K2Te (space group Fm-3m)
functional: GGA-PBEsol
Hill shear modulus: 7.01 GPa
aggregate Young's modulus Y (VRH): 18.07 GPa
elastic stiffness constant C11: 24.13 GPa
elastic stiffness constant C12: 9.42 GPa
elastic stiffness constant C44: 6.78 GPa

ZrIr3 (space group P63/mmc)
functional: GGA-PBE
density of states N(E) averaged over approximately EF ± 0.2 eV: 0.683 states/eV per atom

fluorite-type scandium dihydride
functional: GGA-PBE
volume per atom: 9.0 A^3/atom
experimental value: volume 9.12 Å³/atom (diffraction)

beryllium (space group P63/mmc), at 10 GPa
functional: PBE+D3
product of resistivity and electron mean free path along the c direction: 24.48 10⁻¹⁶ Ω m²